Simulation summary

hexagonal AlYO3 [P6_3cm] | an estimate of Ce³⁺'s light (PBEsol ΔSCF and a learned potential's force constants, scaled to measurement) | estimated E_em (Ce³⁺, 5d→4f) 2.85 eV
rhombohedral GdTlNa2Cl6 [R-3] | an estimate of Ce³⁺'s light (r2SCAN+U ΔSCF and a learned potential's force constants, scaled to measurement) | estimated E_em (Ce³⁺, 5d→4f) 3.54 eV
rhombohedral HfSrBa3O6 [R-3c] | an estimate of Ce³⁺'s light (PBEsol ΔSCF and a learned potential's force constants, scaled to measurement) | estimated E_em (Ce³⁺, 5d→4f) 1.92 eV
Ba2Si3O8 [P21] | an estimate of Ce³⁺'s light (PBEsol ΔSCF and a learned potential's force constants, scaled to measurement) | estimated E_em (Ce³⁺, 5d→4f) 3.72 eV
trigonal Al2BaSi2O8 [P-3] | an estimate of Ce³⁺'s light (r2SCAN+U ΔSCF and a learned potential's force constants, scaled to measurement) | estimated E_em (Ce³⁺, 5d→4f) 4.20 eV
CaAlF5 [P21/c] | an estimate of Ce³⁺'s light (r2SCAN+U ΔSCF and a learned potential's force constants, scaled to measurement) | estimated E_em (Ce³⁺, 5d→4f) 4.23 eV
rhombohedral Ca3Se2Cl2 [R-3m] | an estimate of Ce³⁺'s light (PBEsol ΔSCF and a learned potential's force constants, scaled to measurement) | estimated E_em (Ce³⁺, 5d→4f) 2.69 eV
LiYSiO4 [Pnma] | an estimate of Ce³⁺'s light (PBEsol ΔSCF and a learned potential's force constants, scaled to measurement) | estimated E_em (Ce³⁺, 5d→4f) 3.37 eV